Task: estimate the HSE06+D3 result for tetragonal titanium beryllide.
Answer: a 7.169 angstrom and lattice constant c 4.041 angstrom
In experiments on it, a = 7.36, c = 4.195 Å (ThMn12 type).

Q: What does revPBE+D3 give for sodium iodide (Fm-3m)?
A: The high-frequency dielectric constant is 3.41.
In the lab, it shows an electronic permittivity of 3.03 (NaCl type, infrared reflectivity oscillator fit).

Task: estimate the MS2 result for thorium disilicide (P6/mmm).
Answer: a 4.063 angstrom and lattice constant c 4.159 angstrom
In the lab, ThSi2 (P6/mmm) shows a = 4.136, c = 4.126 Å (X-ray diffraction).

Task: estimate the DFT (r2SCAN) result for LaCOB (Cm).
Answer: formation enthalpy -3.22 eV atom⁻¹

Task: estimate the r2SCAN+D3 result for calcite-type VBO3 (R-3c).
Answer: spin moment per V atom 1.59 Bohr magnetons

Q: What does PBE+D3 give for chalcopyrite CuInS2 (I-42d)?
A: The longitudinal velocity of sound is 4.70 km/s, the transverse sound velocity is 2.29 km/s and the TD is 274 K.
When it is measured, the Debye temperature is 273 K (calorimetric, low-temperature heat capacity).

Q: What does DFT-LDA give for C11b tungsten disilicide?
A: The polycrystalline shear modulus G is 205 GPa, the Young's modulus (isotropic average) is 478 GPa, the orientation-averaged Poisson's ratio is 0.168, the C11 is 456 GPa, the C12 is 130 GPa and the C13 is 104 GPa.
In the lab, it shows a shear modulus of 204 GPa, a Young's modulus of 438 GPa (tetragonal), a Poisson's ratio of 0.14, a C11 of 442.8 GPa, a C12 of 121.7 GPa and a C13 of 81 GPa.

Q: What does HSE06+D3 give for lanthanum tritelluride (Cmcm)?
A: The volume per atom is 30.0 Å3/atom.